Calculated properties

GeN₈Si₅ (Pm) by GFN1-xTB (tight binding) → CBM effective mass 0.89 m₀
CoSiV (F-43m), +1% biaxial strain in the (001) plane by HSEsol → computed direct band gap 1.833 eV
GeN₄Sn₂Zn (I-4) by CHGNet 0.3.0 (machine-learned potential) → volume per atom 14.2 Å^3/atom
Ba₃CaO₈ (R-3) by SevenNet-l3i5 (machine-learned potential) → volume per atom 17.5 Å^3/atom
GeRu₂Si (Pmn2₁) by r²SCAN (remark: doubtful: it includes the strain energy of another functional's geometry) → E_form -0.38 eV per atom
NSiTi (I4₁md), -0.8% biaxial strain in the (001) plane by GGA-PBE → density of states N(E) averaged over approximately EF ± 0.2 eV 0.718 states/eV per atom, spin polarisation near the Fermi level 12.74 %, maximum spin magnetic moment on a single atom 0.264 μB, energy difference ΔE with respect to the unstrained lattice 1.232 meV per atom, mean in-plane stress (negative in compression) -1.544 GPa
Ba₂HfO₆V (P4/mmm) by PBE+U → density of states N(E) averaged over approximately EF ± 0.2 eV 0.187 states/eV per atom, spin polarisation near the Fermi level 100 %, maximum spin magnetic moment on a single atom 1.173 μB
Co₂PdPtSi₄ (Pm), -3% uniaxial strain along [010] by LAK (remark: doubtful: it includes the strain energy of another functional's geometry) → energy difference ΔE with respect to the unstrained lattice 5.449 meV per atom
monoclinic indium(II) selenide by LDA → volume per atom 24.6 Å^3/atom
strontium titanium trioxide (SrTiO₃) (R3m) by rigid-ion Morse (force field) (remark: doubtful) → vL (polycrystal) 7.675 km s⁻¹, transverse wave speed cT in a polycrystalline solid 4.367 km s⁻¹, θD from the mean sound velocity 630.0 K [observed: SrTiO3 (perovskite, Pm-3m): transverse speed of sound = 4.77 km/s (isotropic aggregate value), Debye temperature = 689.6 K (298 K, from elastic constants, from room-temperature elastic constants); SrTiO3 (perovskite, cubic, Pm-3m): longitudinal speed of sound = 8.029 km/s (298 K, Hill average of single-crystal constants, ultrasonic pulse)]
rock-salt PbSe (Fm-3m) by LAK → volume per atom 31.6 Å^3/atom [observed: volume = 28.71 Å³/atom (diffraction)]
Ga₂N₃Y (P-3m1) by GGA-PBE (remark: without LO-TO splitting) → ω_max(Γ) 598 cm⁻¹
AgCuIn₂ (Pmm2) by LDA → density of states N(E) averaged over approximately EF ± 0.2 eV 0.286 states/eV per atom, mean magnitude of the group velocity on the Fermi surface 9.301 10⁵ m/s
iron monoboride (FeB) (Pnma) by CHGNet 0.3.0 (machine-learned potential) → volume per atom 8.0 Å^3/atom [observed: volume = 8.23 Å³/atom (300 K, diffraction)]
Y2Pd2BiSb (R3m) by vdW-DF-cx (remark: doubtful: it includes the strain energy of another functional's geometry) → E_form -1.04 eV per atom
Na2FeO3 (Cmc21), +0.5% biaxial strain in the (001) plane by revTPSS → net spin moment 0.00 μB per atom